Simulation summary

crystal	symmetry	case	functional	remark	result	lab value
ordered Cd0.5Zn0.5Te	P3m1, trigonal	-	HSE	-	formation energy -0.58 eV per atom	-
MoSn2S2Se4	P3m1, trigonal	pressure: 3 GPa	mBEEF	-	theoretical VBM–CBM gap 0.00 eV	-
carbon diselenide	P42/mnm, tetragonal	-	rMS-RPBEl	-	hole effective mass (harmonic mean over directions) 1.671 m_e	-
MnCo3	P4/mmm	-	MACE-MPA-0 (machine-learned potential)	-	Hill shear modulus 66.06 GPa; E_VRH 175.5 GPa; elastic stiffness coefficient c11 196.9 GPa; elastic stiffness coefficient c12 164.2 GPa; elastic stiffness coefficient c13 151.5 GPa; elastic stiffness coefficient c33 204.2 GPa	-
FeIr3	Pm-3m, cubic	at the lattice parameters of UIr3	GGA-PBEsol	-	θD^el 309.2 K	-
arsenous chloride	R-3, rhombohedral	pressure: 6 GPa	vdW-DF	-	average volume per atom 23.5 Å³ per atom	-
Al6N2P3As	P3m1, trigonal	ε_biax = +1% in the (0001) plane	r²SCAN	doubtful: the gap is so narrow that the bands may be crossed or inverted	theoretical VBM–CBM gap 0.02 eV	-
keatite (silicon dioxide)	-	-	HSE	-	theoretical minimum vertical band gap 7.496 eV	SiO2 (P42/mnm): optical gap 8.75 eV (single crystal, 290 K, optical absorption threshold)
GaSnO3	P-31m, trigonal	at the lattice parameters of AlSnO3	HSE	-	theoretical VBM–CBM gap 3.47 eV	-
BiSe2	R-3m	-	HSE06+D3(BJ)	-	DOS within ~0.2 eV of EF 0.584 states/eV per atom	-
In6N2P3As	P3m1, trigonal	-	MACE-MPA-0 (machine-learned potential)	-	frequency of the lowest Γ-point optical mode (negative values denote imaginary frequencies) 27.60 cm^-1	-
AgIn5	I4/mcm	at 2 GPa	HSE	-	average volume per atom 24.2 Å³ per atom	-
Y3Hg2Al7	R-3m, rhombohedral	-	LDA	-	theoretical VBM–CBM gap 0.00 eV	-
Ca2ScAgS4	P2/m	-1.2% uniaxial strain along [100]	r²SCAN	-	average volume per atom 21.0 Å³ per atom	-
Ti2SnN	P63/mmc, hexagonal	ε_biax = -2% in the (0001) plane	r²SCAN	-	a 3.094 angstrom; unit cell dimension c 13.73 angstrom; theoretical density 6.665 g/cm3; avg. NN distance rNN 2.313 angstrom; smallest first-neighbour distance of nitrogen 2.111 angstrom; maximum distance from N to its first-shell neighbors 2.111 angstrom	-
MoNi3	Pmmn	+2.4% biaxial strain in the (010) plane	r²SCAN	-	a 4.299 angstrom; length of lattice vector b 4.899 angstrom; unit cell dimension c 4.525 angstrom; theoretical density 9.482 g/cm3; avg. NN distance rNN 2.444 angstrom; smallest first-neighbour distance of nickel 2.438 angstrom	MoNi3 (Pmmn): a = 4.228, b = 5.064, c = 4.448 Å (diffraction, on the paper's own axes)